the hafnium platinum oxide HfPtO4 (space group I4_1md) was studied in HSE06 (remark: without LO-TO splitting), where its highest zone-center phonon frequency equals 799 cm⁻¹.
Within HSE06, Sr2Ca2Bi2S (space group I4/mmm) is found to have a lowest optical phonon at the zone centre (negative if imaginary) of 49.58 cm⁻¹.
Within PBEsol, the manganese beryllium zinc oxide MnBeZn2O4 (space group I-42m) (-1.6% uniaxial strain along [110]) is found to have a net magnetic moment of 0.62 μB per atom.
CuInGeTe3Se (space group P1) was studied in DD-r2SCANH, where its calculated smallest direct gap equals 1.093 eV.
Ba3Ti2S7 (space group I4/mmm) was studied in HSE12, where its calculated band gap equals 0.84 eV.
LaGeN2F (space group Cmcm) was studied in r²SCAN, where its volume equals 15.9 Å³ per atom.
Within HSE06, RaMgPH (space group P3m1) (on the lattice of RaMgAsH) is found to have a calculated band gap of 2.58 eV.
indium monosulfide (InS) (space group Pnnm) (-4.5% biaxial strain in the (010) plane) was studied in LDA (remark: doubtful: it relaxed to a cell whose proportions differ from the given one's by over 8%), where its volume equals 21.0 Å³ per atom. Measurements on unstrained InS (Pnnm) find a volume of 23.29 Å³/atom (diffraction).
the sodium lanthanum indium chloride NaLaIn2Cl6 (space group R3) was studied in evGW@r2SCAN, where its calculated smallest direct gap equals 7.599 eV.
Within PET-OMAD-S (machine-learned potential), the lutetium scandium indium sulfide LuScIn4S8 (space group C2/m) (-3% biaxial strain in the (010) plane) is found to have a lowest optical phonon at the zone centre (negative if imaginary) of 35.87 cm⁻¹.
Within PET-OMat-S+D3(BJ) (machine-learned potential), the strontium lead nitride SrPbN2 (space group I-42d) is found to have a volume of 18.4 Å³ per atom.
Within HSE06, rubidium dibromoiodide (RbIBr2) (space group P6_3/mmc) is found to have a mean electron effective mass of 0.77 electron masses.
full-Heusler NbRu2Ga (on the lattice of NbRu2Al) was studied in vdW-DF-cx, where its density of states within about 0.2 eV of the Fermi level equals 0.073 states/eV per atom.
Within LDA, the barium copper aluminum silicide BaCuAlSi2 (space group I-4m2) is found to have a density of states within about 0.2 eV of the Fermi level of 0.230 states/eV per atom.
LaAuAl5 intermetallic (space group P4/mmm) was studied in r²SCAN, where its calculated band gap equals 0.00 eV.
Within AM05, CV2 (space group P-3m1) (+5.4% shear strain between [0001] and [1-100]) is found to have a density of states within about 0.2 eV of the Fermi level of 0.551 states/eV per atom, a mean Fermi velocity of 2.748 10⁵ m/s, an energy relative to the unstrained cell of -0.038 meV/atom and a shear stress of -0.143 GPa.
Within HSE06, HfAg2 intermetallic (space group P6/mmm) is found to have a density of states within about 0.2 eV of the Fermi level of 0.501 states/eV per atom and a mean Fermi velocity of 6.161 10⁵ m/s.
TaCo2Al intermetallic (space group Fm-3m) was studied in HSE06, where its calculated band gap equals 0.00 eV.
calcium fluoride (CaF2) (space group Fm-3m) (-0.75% uniaxial strain along [111]) was studied in GW (G0W0 from r2SCAN), where its calculated band gap equals 10.84 eV. In the lab, unstrained CaF2 (Fm-3m) shows a band gap of 12.5 eV.
the mercury tin selenide HgSnSe2 (space group P4/mmm) was studied in r²SCAN, where its formation energy equals -0.28 eV per atom.
WMo3S6Te2 (space group P3m1) (+1.2% biaxial strain in the (0001) plane) was studied in rVV10 (remark: without LO-TO splitting), where its highest zone-center phonon frequency equals 423 cm⁻¹.
Sr3Al2As3P (space group C2) (+2.4% uniaxial strain along [100]) was studied in PBEsol (remark: without LO-TO splitting), where its highest zone-center phonon frequency equals 388 cm⁻¹.
Within PBEsol+D3, SrCu2O2 (space group I41/amd) (-1% uniaxial strain along [001]) is found to have an energy relative to the unstrained cell of 0.745 meV/atom and a uniaxial stress, positive in tension of -1.747 GPa.
the strontium calcium silver antimonide SrCaAgSb (space group F-43m) was studied in r²SCAN, where its volume equals 29.1 Å³ per atom.
ordered In0.25Al0.75As0.5P0.5 (space group P3m1) was studied in HSE06, where its calculated smallest direct gap equals 2.274 eV.
Within LDA, Ga2AlAsSe3 (space group Cm) is found to have a formation energy of -0.57 eV per atom.
Within r²SCAN, ordered Mo0.75W0.25O3 (space group Cm) is found to have a lowest optical phonon at the zone centre (negative if imaginary) of -60.52 cm⁻¹, a mean electronic relative permittivity of 5.131 and a long-wavelength refractive index (mean over directions) of 2.265.
Within HSE06, dizirconium carbide (Zr2C) (space group P-31m) is found to have a lowest optical phonon at the zone centre (negative if imaginary) of 51.92 cm⁻¹.
the platinum germanide Pt5Ge (space group C2/m) was studied in AM05, where its density of states within about 0.2 eV of the Fermi level equals 0.881 states/eV per atom.
Within r²SCAN, Ba2Ca2BiTe2Br (space group I4/mmm) is found to have a hole mass (harmonic mean over directions) of 0.343 m_e and a highest zone-centre vibration of the computed cell of 145.8 cm⁻¹.
Within B3LYP, the magnesium zinc oxide MgZn5O6 (space group P-3m1) (+1% uniaxial strain along [0001], other dimensions held) is found to have a calculated smallest direct gap of 3.453 eV.
Within B3PW91, the magnesium lead selenide MgPbSe2 (space group Pmn2_1) is found to have a calculated band gap of 2.08 eV.